Computed values

Task: estimate the r2SCAN result for the (111) surface of L12 FePd3 [Pm-3m].
Answer: WF 4.92 eV

Task: estimate the r2SCAN+rVV10 result for Bi3InS6 [R3m, #160].
Answer: B_0 36 GPa

Q: What does PBEsol give for CsTa5W4Si18N36 [P-6, #174]?
A: The average volume per atom is 13.5 Å³/atom.

Measurements on GeS (Pnma) find a volume of 20.48 Å³/atom (diffraction).
Q: What does r2SCAN give for rock salt GeS [Fm-3m, #225]?
A: The average volume per atom is 19.6 Å³/atom.